Computed values

ordered Mg1.5Zn0.5VO4 in R-3m, -2.4% uniaxial strain along [0001] by DFT (PBEsol) → magnetization M 0.14 Bohr magnetons per atom
Nb3WCo2Ge3 in Amm2 by HLE17 → magnetization M 0.15 Bohr magnetons per atom
InVF6 in Fm-3m by DFT (PBEsol) → magnetization M 0.25 Bohr magnetons per atom
Zn7CuO8 in P4/mmm by DFT (PBEsol) → magnetization M 0.03 Bohr magnetons per atom
NaAgMnTe2 in Cm, at 0.5 GPa by hybrid DFT (HSE06) → magnetization M 0.00 Bohr magnetons per atom
FeBi2F8 in C2/m by DFT (r2SCAN) → magnetization M 0.36 Bohr magnetons per atom
Mn5CoZn4 in P4/mmm by hybrid DFT (HSE06) → magnetization M 2.19 Bohr magnetons per atom
inverse Heusler Mn2CoGe in F-43m, +3.6% uniaxial strain along [110] by DFT-LDA → magnetization M 0.75 Bohr magnetons per atom [measured: unstrained Mn2CoGe (F-43m): saturation moment per atom = 0.7475 μB (polycrystal, 5 K, SQUID)]